First-principles data

Q: What does MEAM (force field) give for intermetallic Co₅Cu (P-6m2, No. 187) (-3% biaxial strain in the (0001) plane)?
A: The mean atomic volume is 11 Å^3/atom.

Task: estimate the GFN1-xTB (tight binding) result for SiSn (C2/c).
Answer: mean atomic volume 27 Å^3/atom

Task: estimate the PET-OMat-S+D3(BJ) (machine-learned potential) result for Sb2Te3 (C2/m).
Answer: mean atomic volume 31 Å^3/atom
As measured, Sb2Te3 (R-3m) has a volume of 31.97 Å³/atom (302 K, diffraction).

Q: What does DFT (PBE) give for SnGeBi₂Te₅ (P1, No. 1)?
A: The mean atomic volume is 35 Å^3/atom.

Task: estimate the DFT (PBE) result for orthorhombic TiNiSi (Pnma, No. 62).
Answer: mean atomic volume 13 Å^3/atom
Experimentally, it has a volume of 13.19 Å³/atom (diffraction).

Q: What does DFT (PBEsol) give for ZrNbCN (P4/mmm, No. 123) (+2.4% biaxial strain in the (001) plane)?
A: The mean atomic volume is 12 Å^3/atom.

Task: estimate the DFT (PBE) result for ordered Ta₀.₅Nb₀.₅C (Pmma, No. 51).
Answer: mean atomic volume 13 Å^3/atom

Q: What does DFT (r2SCAN) give for K₂AgVS₄ (potassium silver vanadium sulfide) (Fddd, No. 70)?
A: The mean atomic volume is 26 Å^3/atom.
In experiments on K2AgVS4 (Fddd), the volume is 26.18 Å³/atom (diffraction).

Task: estimate the SevenNet-l3i5 (machine-learned potential) result for ordered Hf₀.₅Zr₀.₅O₂ (Cmmm, No. 65).
Answer: mean atomic volume 13 Å^3/atom

Q: What does MACE-MPA-0 (machine-learned potential) give for MgTiO₃ (magnesium titanium oxide) (R-3c, No. 167) (at 6 GPa)?
A: The mean atomic volume is 10 Å^3/atom.
In the lab, MgTiO3 (R-3) at ambient pressure shows a volume of 10.25 Å³/atom (diffraction).

Task: estimate the LAK result for ordered Hf₀.₅Ti₀.₅S₂ (I-4m2, No. 119) (+1.5% biaxial strain in the (100) plane).
Answer: mean atomic volume 23 Å^3/atom

Task: estimate the MACE-MPA-0 (machine-learned potential) result for Sr2TiTaO6 (I4/m).
Answer: mean atomic volume 13 Å^3/atom

Q: What does DFT (LDA) give for Sr₂TiSnO₆ (strontium titanium tin oxide) (I4/m, No. 87) (at 8 GPa)?
A: The mean atomic volume is 12 Å^3/atom.

Task: estimate the DFT (PBEsol) result for ReIrCu2N6 (R-3) (at 16 GPa).
Answer: mean atomic volume 10 Å^3/atom

Task: estimate the GFN1-xTB (tight binding) result for InGa₂As₃ (indium gallium arsenide) (P3m1, No. 156).
Answer: mean atomic volume 25 Å^3/atom

Task: estimate the DFT (PBEsol) result for Au₂PdSn₂Sb (gold palladium tin antimonide) (P-4m2, No. 115).
Answer: mean atomic volume 23 Å^3/atom